[DFT-PBEsol] PtPd₃ in Pm-3m, No. 221, fixed PtNi₃ cell: frequency of the lowest Γ-point optical mode (negative values denote imaginary frequencies) = 222.2 cm-1
[optB88-vdW] BaBe₂As₂ in I4/mmm, No. 139: average volume per atom = 19.9 Å³/atom
[DFT (LDA)] yttrium tantalate (YTaO₄) in I-4m2, No. 119, fixed ScTaO₄ cell: theoretical Eg^dir = 3.012 eV [experimental value: unstrained YTaO4 (C2/c): band gap = 5.0 eV (transmittance)]
[DFT (r2SCAN)] SnCu in R-3m, No. 166: density of states within about 0.2 eV of the Fermi energy = 0.341 states/eV per atom, mean Fermi speed = 13.06 10⁵ m/s, orientationally averaged unscreened plasma frequency = 9.387 eV, ωp (basal plane) = 10.18 eV, intraband plasma frequency ωp (E ∥ c) = 7.547 eV, orientationally averaged ρλ figure of merit = 7.755 10⁻¹⁶ Ω m²
[DFT (r2SCAN)] PbSn₃Se₄ in Cmmm, No. 65: E_f = -0.48 eV atom⁻¹
[HSE06+BSE] palmierite-type Ba₃Nb₂O₈: ground-state direct-exciton binding energy = 1.218 eV, lowest bright exciton energy = 5.102 eV, 589 nm refractive index with excitonic contributions included = 1.992
[r2SCAN+D3(BJ)] Zr₃Se₄Te₂ in P-3m1, No. 164: average volume per atom = 27.3 Å³/atom
[revTPSS] SrY₃Zn₂ in P4/mmm, No. 123: density of states within about 0.2 eV of the Fermi energy = 1.448 states/eV per atom
[hybrid DFT (HSE06)] NaScSeTe in R3m: theoretical Eg^dir = 2.303 eV, hole effective mass (harmonic mean over directions) = 0.341 m0
[hybrid DFT (HSE06)] ZrCo2P2 in P-3m1: incompressibility = 199 GPa
[MGGAC] Ga2AlBi3 in Pmm2, on the lattice of Ga2AlSb3: theoretical band gap Eg = 0.58 eV
[BEEF-vdW] GaAl2BAs4 in Pmm2: average volume per atom = 21.2 Å³/atom
[hybrid DFT (HSE06)] HfTaSi in Ima2, No. 46 (remark: without LO-TO splitting): highest-frequency Γ mode without LO–TO splitting = 394 cm-1
[rVV10] Cd₄Br₅Cl₃ in Pm, No. 6: effective mass of electrons = 0.27 m0
[hybrid DFT (HSE06)] Zr2CO in R-3m, +1% uniaxial strain along [0001]: density of states within about 0.2 eV of the Fermi energy = 0.233 states/eV per atom, mean Fermi speed = 7.297 10⁵ m/s, strain energy Es = 1.075 meV/atom, σ (uniaxial, tension positive) = 2.824 GPa
[DFT (r2SCAN)] MnInAl₂ in I4/mmm, No. 139: density of states within about 0.2 eV of the Fermi energy = 0.451 states/eV per atom, mean Fermi speed = 7.383 10⁵ m/s, spin polarization near the Fermi level = -16.47 %, maximum atom-resolved spin moment = 3.557 μB
[SCAN0] MgP4 in P21/c: theoretical band gap Eg = 2.04 eV
[DFT (r2SCAN)] zirconium silicate (ZrSiO₄) in I4₁/amd, No. 141, +1% isotropic strain within the (110) plane: strain energy Es = 2.081 meV/atom, mean in-plane stress (negative in compression) = 3.243 GPa
[hybrid DFT (HSE06)] Zr2VTiSi4 in Pm (remark: doubtful: it includes the strain energy of another functional's geometry): E_f = -0.76 eV atom⁻¹
[DFT-PBEsol] TiAu₅ in Cmmm, No. 65 (remark: without LO-TO splitting): highest-frequency Γ mode without LO–TO splitting = 205 cm-1
[mBJ] Ba₂Nb₂O₇ in C2/m, No. 12, pressure: 16 GPa: theoretical Eg^dir = 3.911 eV
[PBE0] In₂Al₂AsP₃ in P-4m2, No. 115: theoretical band gap Eg = 2.89 eV
[hybrid DFT (HSE06)] Nb₃W₂Mo in P2/m, No. 10: density of states within about 0.2 eV of the Fermi energy = 0.591 states/eV per atom
[r2SCAN+rVV10] alpha-mercury sulfide: average volume per atom = 24.0 Å³/atom [experimental value: volume = 23.55 Å³/atom (diffraction)]
[DFT-PBEsol] AuCuSb in F-43m, No. 216: E_f = 0.05 eV atom⁻¹
[DFT-PBEsol] wolframite-type MgMoO4 in P2/c, -2.4% biaxial strain in the (001) plane: frequency of the lowest Γ-point optical mode (negative values denote imaginary frequencies) = 112.0 cm-1, average ε∞ = 5.000, direction-averaged n(0) = 2.236 [experimental value: unstrained MgMoO4 (C2/m): refractive index = 1.84 (powder, at 589 nm, greatest principal value, grain immersion in white light)]
[DFT (r2SCAN)] HfZr₃C₄ in Cmmm, No. 65: λ = 0.193, mean free path le of conduction electrons at 300 K = 20.95 nm
[DFT (r2SCAN)] SrLaLiSSe₂ in Cmcm, No. 63: E_f = -2.14 eV atom⁻¹
[DFT (r2SCAN)] CsK₄Cl₅ in Immm, No. 71 (remark: without LO-TO splitting): highest-frequency Γ mode without LO–TO splitting = 180 cm-1
[SevenNet-0 (machine-learned potential)] Rb₃SeO₄F in P-43m, No. 215: G_VRH = 11.07 GPa, Young's modulus (Voigt–Reuss–Hill average) = 28.84 GPa, C11 = 35.52 GPa, C12 = 18.86 GPa, C44 = 13.39 GPa, ν (Hill average) = 0.303
[HSE12s] NbRuGe in P-6m2, No. 187: theoretical band gap Eg = 0.00 eV
[SCAN] YAu₂Al in Fm-3m, No. 225: theoretical band gap Eg = 0.00 eV